Calculated properties

Experimentally, unstrained Ge (4-layer polytype, P63/mmc) has a highest zone-centre phonon of 299 cm⁻¹ (powder, Raman). According to DFT-PBEsol, 2H-germanium (biaxially strained by +0.75% in the (0001) plane) (remark: without LO-TO splitting) has a highest Γ-point phonon frequency of 286 cm^-1.
According to GFN1-xTB (tight binding), Zr2Pt3S2Se8 (space group P-3m1) (+1.2% uniaxial strain along [11-20]) (remark: doubtful: it relaxed to a cell whose proportions differ from the given one's by over 8%) has a V/N of 20 A^3/atom.
According to DFT (LDA), a 2D sheet of Al4Te2SeS has a mean distance to the closest neighbouring atom of 2.439 Å, a thickness between the outermost atoms of 5.300 Å, an a-axis lattice constant of 3.822 Å, a b-axis length of 6.567 Å and an average distance from the Al site to its 4 nearest neighbors of 2.519 Å.
At the DFT-PBEsol level, tetragonal Ca2ZrTiO6 (space group P4mm) shows a volumetric mass density of 4.015 g/cc, a mean distance to the closest neighbouring atom of 1.992 Å, an a-axis lattice constant of 5.494 Å, a length of lattice vector c of 4.320 Å and a minimum Ti–neighbor distance d_min of 1.760 Å.
At the DFT-PBE level, tetragonal YInN2 (space group P4/nmm) (biaxially strained by +0.75% in the (001) plane) shows a total energy per atom referenced to zero strain of 1.167 meV/atom and a mean in-plane stress σ∥ (positive = tensile) of 1.775 GPa.
At the DFT (r2SCAN) level, trigonal LaFe3O6 (space group P3m1) (remark: not the ground state) shows a calculated Eg of 0.4 eV.
At the HSEsol level, Mg2GeSiO6 (space group Cc) (+3% shear strain between [100] and [010]) shows a calculated min. direct gap of 5.517 eV.
Experiment gives BaMnO3 (P63/mmc) an ordered moment of 1.31 μB (for Mn, 1.7 K, neutron powder diffraction). According to WC, 2H-barium manganese trioxide (space group P63/mmc) (alternating spin-up and spin-down (0001) planes) has a largest local magnetic moment (spin contribution) of 2.371 μB.
According to MACE-MPA-0 (machine-learned potential), Mg2InGa3O8 (space group R-3m) has a V/N of 11 A^3/atom.
When MgAg (Pm-3m) at ambient pressure is measured, the volume is 17.64 Å³/atom (diffraction). At the SCAN level, B2 MgAg (at 8 GPa) shows a V/N of 16 A^3/atom.
According to MACE-MPA-0 (machine-learned potential), tetragonal In3GaN2As2 (space group P-4m2) (biaxially strained by -2% in the (100) plane) has a V/N of 20 A^3/atom.
At the DFT-PBE level, Ca3ZnCu2O6 (space group P2/m) shows a V/N of 12 A^3/atom.